Computed values

When PtTe2 (P-3m1) is measured, the volume is 24.43 Å³/atom (diffraction). According to r2SCAN+rVV10, 1T-PtTe2 has a volume of 25.0 Å³ per atom.

At the PBE+U level, Ti2CoAgF11 in C2/m shows a volume of 13.7 Å³ per atom.

At the PET-MAD-S 1.6 (machine-learned potential) level, Nb3Mo5N8 in Cm (+0.8% uniaxial strain along [100]) shows a volume of 10.4 Å³ per atom.

At the PET-OMAD-S (machine-learned potential) level, InCd in Pm-3m shows a volume of 23.9 Å³ per atom.

In experiments on PbS (Fm-3m), the volume is 25.86 Å³/atom (120 K, diffraction). According to GGA-PBE, rock-salt PbS has a volume of 27.1 Å³ per atom.

When CuTi (P4/mmm) is measured, the volume is 14.08 Å³/atom (diffraction). At the PET-OMat-S (machine-learned potential) level, delta-CuTi in P4/mmm (remark: doubtful: it relaxed to a cell whose proportions differ from the given one's by over 8%) shows a volume of 14.4 Å³ per atom.

According to GGA-PBEsol, TaCuAl10 in R-3 (+2% uniaxial strain along [0001]) has a volume of 15.8 Å³ per atom.

At the PET-MAD-S 1.6+D3(BJ) (machine-learned potential) level, InBNAs in P-6m2 shows a volume of 18.9 Å³ per atom.

According to SevenNet-0 (machine-learned potential), SnPbBa2O6 in P4/mmm has a volume of 15.6 Å³ per atom.

At the PET-OMAD-S+D3(BJ) (machine-learned potential) level, MoSSe in P-3m1 shows a volume of 17.3 Å³ per atom.

At the PET-OMat-S (machine-learned potential) level, MoW in Amm2 (-0.75% uniaxial strain along [010]) shows a volume of 15.9 Å³ per atom.

According to r²SCAN, B2NSb in R3m has a volume of 12.2 Å³ per atom.

At the PET-OMat-S (machine-learned potential) level, CuNiRh2F12 in P-1 shows a volume of 12.5 Å³ per atom.

According to SevenNet-l3i5+D3(BJ) (machine-learned potential), KNbCl6 in F-43m has a volume of 29.8 Å³ per atom.

According to SevenNet-0 (machine-learned potential), InGaAsSb in R3m has a volume of 29.8 Å³ per atom.

As measured, unstrained Al2O3 (C2/m) has a volume of 9.37 Å³/atom (diffraction). At the GGA-PBE level, theta-Al2O3 in C2/m (+0.5% biaxial strain in the (001) plane) shows a volume of 9.7 Å³ per atom.